Crystal, Space group, System, Functional, Remark, Result, lab value
SrCu₃InSe₄, Ama2, -, PBE0, -, calculated band gap 2.20 eV, -
Ba₂CoNi₃P₈, P-4m2, -, HLE17, -, density of states within about 0.4 eV of the Fermi level 0.464 states/eV per atom, -
Li₂CoCrO₄, C2/m, +1.5% axial strain in the [001] direction, PBEsol, -, volume 8.3 Å³/atom, -
C24H14N2O2Se2, P21/c, -, HSEsol, doubtful, hole mass (harmonic mean over directions) 4.204 m_e, -
RhCu4Al5, C2/m, -, HSE06, -, calculated band gap 0.00 eV, -
AuAsO₂, C2/m, -, SevenNet-l3i5 (machine-learned potential), -, formation energy -0.62 eV/atom, -
Rh₃Co₄Ti, Pmm2, -, r2SCAN, doubtful, volume 12.6 Å³/atom, -
NiAuIn₄, P4/mmm, -, PBEsol, -, volume 21.1 Å³/atom, -
Pt₃Ni₄Cu, I4/mmm, at 10 gigapascals, HSE06, -, magnetic moment 0.52 μB/atom, -
CoNi₇Si₂Ge₂, Pm, -, PET-OMat-S (machine-learned potential), -, volume 11.4 Å³/atom, -
L12 PtNi₃, -, "AFM, alternating (111) planes", vdW-DF-cx, -, magnetic moment 0.00 μB/atom, "PtNi3 (Cu3Au type (L1_2), ordered, Pm-3m): saturation moment per atom = 0.38 μB (annealed, ordered; extrapolated to 0 K)"
NaScBi2O6, R3, -, TM, doubtful: the cell isn't fully relaxed, formation energy -1.86 eV/atom, -
Ti₃SiB, Cmcm, at 2 gigapascals, HSEsol, -, volume 13.6 Å³/atom, -
MgTi3Pt4, R-3m, -, v2-sregTM, -, density of states within about 0.2 eV of the Fermi level 0.796 states/eV per atom, -
carbon dioxide phase III, -, (010) in-plane biaxial strain of +2.25%, r2SCAN+D3(BJ), without LO-TO splitting, highest zone-center phonon 2389 cm-1, "CO2 (alpha-CO2 (cubic), Pa-3): highest zone-centre phonon = 2344 cm⁻¹ (film, 65 K, infrared transmission spectroscopy)"
WPtNi₆, P4/mmm, -, PET-OMat-S (machine-learned potential), -, elastic constant C44 118.8 GPa; Poisson's ratio (Hill average) 0.317; longitudinal speed of sound in a polycrystal 5.138 km/s; transverse speed of sound in a polycrystal 2.658 km/s; elastic Debye temperature 386.9 K, -